First-principles data

| Formula | Space group | System | expt. | Functional | Remark | Result |
|---|---|---|---|---|---|---|
| MgY4Se7 | Cm | +1% uniaxial strain along [010] | - | HSE06 | - | computed smallest valence-to-conduction band gap at the same k-point 1.942 eV |
| orthorhombic ordered Hf0.5Zr0.5Ni2Cu3 | #71 | - | - | PBEsol | - | K0 179 GPa |
| tetragonal Ru5TiSi4 | #123 | - | - | MACE-MPA-0 (machine-learned potential) | - | K0 284 GPa |
| cubic OsNbSb | #216 | - | - | mTASK | - | CBM effective mass 0.30 m0 |
| tetragonal ordered Ge0.5Si0.5C | #115 | - | - | evGW0@PBEsol | - | computed smallest valence-to-conduction band gap at the same k-point 2.672 eV |
| monoclinic Ga2Te3 | #8 | - | Ga2Te3 (F-43m): band gap 1.3 eV | TPSSh | - | computed bandgap energy 0.82 eV |
| hexagonal VTi2C | #194 | - | - | r²SCAN+D3(BJ) | - | formation energy -0.40 eV/atom |
| orthorhombic InBiSb2Te6 | #44 | - | - | SG4 | - | computed bandgap energy 0.00 eV |
| tetragonal Ag2ZnPt | #99 | - | - | MACE-MPA-0 (machine-learned potential) | - | V/N 16.4 Å³ per atom |
| Au2Cu3In | P-6m2 | - | - | r2SCAN | - | crystallographic density Dx 12.24 g/cm3; mean nearest-neighbour distance 2.619 Å; lattice parameter a 2.874 Å; c 13.27 Å; mean distance between the copper site and the 12 closest atoms 2.714 Å |
| hexagonal AuNaI2 | #194 | - | - | PBEsol | - | computed smallest valence-to-conduction band gap at the same k-point 2.621 eV |
| Cs2AcLaS4 | P2/m | - | - | PBEsol | - | formation energy -1.91 eV/atom |
| trigonal BaSbAs | #156 | - | - | optB88-vdW | without LO-TO splitting | top zone-centre optical mode 107 cm^-1 |
| orthorhombic Ga2InIr3Hf3Mg3 | #44 | - | - | PBEsol | doubtful | ε(0) 35.5 |
| orthorhombic SnCd2Se2S2 | #42 | - | - | PBEsol | - | K0 27 GPa |
| trigonal In4N3As | #156 | - | - | PBEsol | doubtful: the k-mesh, or the interpolation on it, may be too coarse; without LO-TO splitting | top zone-centre optical mode 530 cm^-1 |
| tetragonal Al4Sc5Y | #123 | - | - | BEEF-vdW | - | V/N 21.0 Å³ per atom |
| monoclinic Cd2Cs2SPo2 | #12 | +1% [001] uniaxial strain | - | r2SCAN | - | softest optical mode frequency at q = 0 (negative if unstable) 32.96 cm^-1 |
| brookite (TiO2) | - | under +6.75% shear between [100] and [001] | unstrained TiO2 (P42/mnm): highest zone-centre phonon 828 cm⁻¹ (300 K, polarised Raman) | PBEsol | without LO-TO splitting | top zone-centre optical mode 849 cm^-1 |
| tetragonal PbMg2SiAs4 | #82 | - | - | SevenNet-l3i5 (machine-learned potential) | - | formation energy -0.25 eV/atom |
| tetragonal B3As2Sb | #119 | +2% (001) biaxial strain, out-of-plane dimension fixed | - | HSE06 | - | computed smallest valence-to-conduction band gap at the same k-point 1.446 eV |
| BaSrW2O8 | I-4 | - | - | LDA | doubtful | CBM effective mass 1.88 m0 |
| tetragonal NiFeHfSi2 | #119 | -0.8% [001] uniaxial strain | - | PBEsol | - | softest optical mode frequency at q = 0 (negative if unstable) 137.7 cm^-1 |
| ZnBeSi2As4 | I-4 | - | - | PET-MAD-S 1.6 (machine-learned potential) | - | V/N 20.2 Å³ per atom |